With HISS, we obtain for elpasolite cesium sodium bismuth chloride a calculated maximum bandgap in the neighbourhood of the Fermi energy of 5.102 eV and a calculated ε(lowest unoccupied) − ε(highest occupied) of 5.102 eV. In experiments on it, the optical gap is 3.1 eV (powder, diffuse reflectance). With LDA, we obtain for a (001) slab of Nb2Cu (t ≈ 9 Å, outermost Nb atoms replaced with V) a density of states N(E) averaged over approximately EF ± 0.2 eV of 1.398 states/eV per atom and a largest atomic spin magnetic moment of 0.001 μ_B. With r²SCAN, we obtain for Pd2PtNi5 (Cmmm, orthorhombic) a density of states N(E) averaged over approximately EF ± 0.4 eV of 1.155 states/eV per atom, a near-EF spin polarization of -71.87 % and a largest atomic spin magnetic moment of 0.873 μ_B. Calculations on HfCo2Ga (P6_3/mmc, hexagonal) with MACE-MPA-0 (machine-learned potential) yield an elastic constant C44 of 65.53 GPa and an isotropic Poisson ratio (VRH) of 0.337. Calculations on the Mn_Ti defect in 1T-titanium diselenide (1-in-9 replacement) with rVV10 yield a substitutional energy of 2.10 eV. Calculations on the Ge_Ga defect in Zr2GaC (R3m, rhombohedral) (1-in-7 replacement) with HSE yield a density of states N(E) averaged over approximately EF ± 0.4 eV of 0.279 states/eV per atom. With GGA-PBEsol, we obtain for the V_As× defect in AuAsO4 (I-4, tetragonal) (48 atoms/cell) a total spin moment ms of the cell of 5 μ_B and a largest atomic spin magnetic moment of 0.891 μ_B. With PBEsol+DMFT, we obtain for the (010) facet of CrCo5 (Amm2, orthorhombic) (t_film = 3.7 Å) a highest long-lived on-site d-electron moment in the paramagnetic (PM) phase of 1.329 μ_B, a largest instantaneous d-shell magnetic moment of 2.413 μ_B and a mass enhancement factor of 3.198. Calculations on TaAg6Pt2 (Immm, orthorhombic) with GGA-PBEsol yield a density of states N(E) averaged over approximately EF ± 0.4 eV of 0.607 states/eV per atom. Calculations on NaBGeO4 (I-4, tetragonal) with HSE yield a calculated maximum bandgap in the neighbourhood of the Fermi energy of 6.548 eV and a calculated ε(lowest unoccupied) − ε(highest occupied) of 6.548 eV. With r²SCAN, we obtain for TiCu6GeSe8 (I-4m2, tetragonal) a density of states N(E) averaged over approximately EF ± 0.4 eV of 0.541 states/eV per atom. Calculations on the V_La× defect (18-fold site) in La3Ag5Zn6 (C2/m, monoclinic) (28 atoms/cell) with r²SCAN yield an average nearest-neighbor outward relaxation at the defect site of -0.026 Å and a maximum host-atom displacement Δr_max of 0.249 Å.